tetragonal Mn2CrSi (manganese chromium silicide) (No. 139) by GGA-PBEsol (remark: doubtful) => mean atomic volume 11 Å3/atom
rutile VO2 (P42/mnm), -0.75% uniaxial strain along [110] by MACE-MPA-0 (machine-learned potential) => mean atomic volume 10 Å3/atom [expt.: unstrained VO2 (P42/mnm): volume = 9.77 Å³/atom (diffraction)]
trigonal In2AlN2As (No. 156), +1% (0001) biaxial strain by GAM => mean atomic volume 19 Å3/atom
Ga4BP5 (R3m), at 9 GPa by PET-OMat-S (machine-learned potential) => mean atomic volume 17 Å3/atom